DFT results

[DFT-PBEsol] ordered Zr0.5Ti0.5O2 (No. 119): highest Γ-point phonon frequency of the simulation cell = 831.0 1/cm
[DFT-PBE] Sn2Pb2SSe2Te (No. 47): average volume per atom = 29.4 Å3/atom
[PBEsol+U] VOF (R-3m), Pb substituting for V, 1 in 8: cell spin magnetic moment = 13 μ_B, largest on-site spin moment = 1.931 μ_B
[DFT (LDA)] ThAl2Pt (No. 63) (remark: doubtful: it includes the strain energy of another functional's geometry): ΔHf = -0.81 eV per atom
[HSE06@PBE] zinc-blende ZnTe, (110) surface plane, 17.5 Å slab: electron affinity (EA) = 3.47 eV; vs expt.: ZnTe (F-43m): electron affinity 3.53 eV
[r²SCAN+D3(BJ)-ATM] Sc3In5BAl3N12 (No. 157): CBM effective mass = 0.21 m_0
[DFT (LDA)] anti-NiAs-type niobium nitride: mean density of states in a window of roughly ±0.2 eV centred on EF = 0.212 states/eV per atom, average Fermi velocity = 4.526 10⁵ m/s
[DFT-PBEsol] ZrO2 (Pca21), (100) surface, 5.3 Å film: electron affinity (EA) = 3.58 eV; vs expt.: ZrO2 (phase not stated): electron affinity 2.5 eV
[DFT-PBEsol] In2AlGaP3As (Cm): ΔHf = -0.32 eV per atom
[DFT-PBEsol] FeW3 (No. 225): ΔHf = 0.16 eV per atom
[DFT (LDA)] Mg4AsBr5 (No. 189): average volume per atom = 27.5 Å3/atom
[DFT-r2SCAN] scheelite-type yttrium arsenate (No. 88), (001) surface plane, 8.4 Å slab: ionisation energy = 7.70 eV
[DFT-r2SCAN] rhodium metal (No. 225), (111) surface plane, 8.9 Å slab: mean density of states in a window of roughly ±0.2 eV centred on EF = 1.501 states/eV per atom
[DFT-PBE] clausthalite (lead selenide), (110) surface plane, 13.1 Å slab: computed smallest valence-to-conduction band gap at the same k-point = 0.787 eV; vs expt.: bulk PbSe (rocksalt, Fm-3m): smallest direct gap 0.29 eV (300 K, direct)
[DFT-PBEsol] diiron boride (No. 140): mean density of states in a window of roughly ±0.2 eV centred on EF = 0.836 states/eV per atom, spin polarization ratio near the Fermi energy = -11.35 %, largest on-site spin moment = 1.683 μ_B; vs expt.: ordered moment 1.9 μB (tetragonal CuAl2-type, for Fe)
[DFT-PBEsol] MgGeN2 (P3m1), neutral N vacancy (next to 3 Ge and 1 Mg), 36-atom cell, from the pure elements: defect formation energy = 2.60 eV